DFT results

## monoclinic ordered Mg$_{0.5}$Zn$_{0.5}$O [Cm], -2.4% strain applied along the [010] axis
DFT-PBEsol results
computed band gap: 1.70 eV
measured: Mg0.5Zn0.5O (alloy): band gap = 4.5 eV (film, metastable solid solution)

## Si3GeO8 [C2]
PBE+SOC results
computed band gap: 4.83 eV

## cubic carbon dioxide [Fd$\bar{3}$m]
DFT-PBEsol results
computed band gap: 4.65 eV

## tetragonal LiBSiO$_4$ [I$\bar{4}$]
DFT-r2SCAN results
computed band gap: 7.40 eV

## orthorhombic Sn$_2$PbSi (tin lead silicide) [Pmm2]
PW91 results
computed band gap: 0.00 eV

## hexagonal MoSSe [P6$_3$mc], +1.6% equibiaxial strain in (0001)
PBE0 results
computed band gap: 1.86 eV
measured: MoSSe (P3m1): optical gap = 1.68 eV (film, 1 layer, photoluminescence)

## orthorhombic ordered Mg$_{0.5}$Zn$_{0.5}$S$_{0.5}$Se$_{0.5}$ [Pmm2]
HSE06@PBE results
computed band gap: 2.95 eV

## coesite (silica)
DFT-HSE06 results
computed band gap: 7.63 eV
measured: SiO2 (quartz, P3121): band gap = 9.0 eV (approximate)

## TaNbCo6 [P4/mmm], +2.4% uniaxial strain along [001]
DFT-PBE results
computed band gap: 0.00 eV

## trigonal Cd$_2$PI [P3m1], +2% strain applied along the [11$\bar{2}$0] axis
DFT (LDA) results
computed band gap: 0.00 eV

## rhombohedral CaAl$_2$ZrO$_6$ (calcium aluminum zirconium oxide) [R32]
WC results
computed band gap: 3.71 eV

## orthorhombic Al$_4$P$_2$BiSb [Pmm2], -1.2% strain applied along the [010] axis
PBE0 results
computed band gap: 1.41 eV

## monoclinic ordered Sn$_{0.25}$Ge$_{0.125}$Si$_{0.625}$ [Cm]
DFT-r2SCAN results
remark: doubtful: the gap is so narrow that the bands may be crossed or inverted
computed band gap: 0.13 eV

## Ta3Al5 [Pmmm], -2% biaxial strain in the (001) plane
DFT-PBEsol results
computed band gap: 0.00 eV

## tetragonal ordered CdS$_{0.5}$Se$_{0.5}$ [P$\bar{4}$m2], -3.6% equibiaxial strain in (001)
HSE06@PBE results
computed band gap: 1.45 eV

## orthorhombic cesium copper trichloride [C222$_1$], -1% equibiaxial strain in (001)
DFT-HSE06 results
computed band gap: 0.66 eV
measured: CsCuCl3 (perovskite): optical gap = 2.2 eV (film, direct, UV-Vis Tauc plot)